Simulation summary

r²SCAN run on Ni3Ge4 in C2/m finished: crystallographic density D_x = 7.88 g/cm3, energy relative to the most stable decomposition products = 37 meV/atom, cohesion energy = 4.39 eV/atom, N(E_F) = 0.41 per eV per atom
HSEsol run on Cs16Cu16PoSe15 in Fmm2 finished: calculated electronic band gap = 2.38 eV
r²SCAN run on Ni2Rh3 in C2/m finished: site magnetic moment (max.) = 0.95 μ_B, saturation magnetisation μ_0M_s = 0.62 T, modulus of the electron spin polarization P(E_F) = 12 %, energetic preference for ferromagnetism over the lowest-lying alternative ordering = 14 meV per magnetic atom
r²SCAN run on SrCu2Ga in R-3m, (10-14) surface finished: work function = 3.17 eV
G0W0 from r2SCAN run on NdB3O6 in C2/c (remark: 4f levels left out) finished: calculated E_g^QP (G₀W₀) = 8.82 eV
r²SCAN run on Sr3Er2O5Br2 in I4/mmm (remark: 4f moments left out) finished: total magnetic moment per atom = 0.00 μB/atom
the study of doping limits (r2SCAN, against HSE06's band edges) run on CuIn2S3I in Cm finished: depth of the n-type pinning level below the bottom of the conduction band = 0.085 eV, VBM-referenced Fermi energy at the hole-doping limit = 0.13 eV
r²SCAN run on Hf2AuAl3 in R-3m, (12-32) surface finished: work function = 4.06 eV
DD-r2SCANH with spin-orbit coupling run on tungsten sulfoselenide (WSeS) in P-3m1 finished: calculated electronic band gap = 1.34 eV; vs experiment: WSeS (P3m1): optical gap = 1.9 eV (film, 1 layer, 0 K, photoluminescence)
r²SCAN run on CoNiPt2 in P4/mmm finished: ΔE_f = -0.13 eV/atom
the study of a defect (r2SCAN, along one configuration coordinate) run on Zn2GaPN4 in I-4, lithium replacing zinc (Li_{Zn}) finished: Huang-Rhys factor of the defect = 9.0, acceptor emission bandwidth at RT = 0.55 eV
r²SCAN run on Hf3Pd3Al2 in P6_3/mcm finished: crystallographic density D_x = 10.88 g/cm3, energy relative to the most stable decomposition products = 4 meV/atom, cohesion energy = 5.60 eV/atom, N(E_F) = 0.51 per eV per atom